First-principles data

[HSE06@PBE] LiMgP in P4/nmm: computed band gap = 2.22 eV; vs measured: LiMgP (cubic MgAgAs type (C1b, half-Heusler), F-43m): band gap 2.3 eV (powder, 300 K, UV-Vis diffuse reflectance)
[PBE] BN, sheet: computed band gap = 4.69 eV